Q: What does PET-MAD-S 1.6 (machine-learned potential) give for Al2NP (space group Pmn21)?
A: The formation energy is -0.88 eV/atom.

Task: estimate the r2SCAN result for LiCd2AlSe4 (space group I-4).
Answer: hole mass (harmonic mean over directions) 0.472 m_e

Q: What does MACE-MPA-0 (machine-learned potential) give for Ti2Nb2CN3 (space group Amm2)?
A: The volume is 10.6 Å³/atom.

Task: estimate the HSE06+D3 result for BSH (space group #11).
Answer: mean distance from the H site to its first shell of neighbours 1.189 Å

Task: estimate the r2SCAN result for alpha-LiAlO2 (space group R-3m).
Answer: lattice constant a 2.795 Å, lattice constant c 14.13 Å, density 3.436 g/cm³, mean distance to the nearest neighbour 1.954 Å and mean distance from Li to its 6 nearest neighbours 2.097 Å
When LiAlO2 (R-3m) is measured, a = 2.8, c = 14.216 Å (powder, X-ray diffraction) and the density is 3.401 g/cm³ (α).

Task: estimate the PET-OMAD-S (machine-learned potential) result for Ti$_{2}$RuZn (space group #123) (under uniaxial strain of +2% in the [001] direction).
Answer: volume 14.7 Å³/atom

Q: What does WC give for BaAlIn$_{3}$ (space group #107)?
A: The density of states within about 0.2 eV of the Fermi level is 0.261 states/eV per atom.

Q: What does r2SCAN give for Ca3AuAl3Si2 (space group P-62m)?
A: The density is 4.137 g/cm³, the mean distance to the nearest neighbour is 2.786 Å, the lattice constant a is 6.933 Å, the lattice constant c is 4.381 Å and the mean distance from the Au site to its 9 nearest neighbours is 2.826 Å.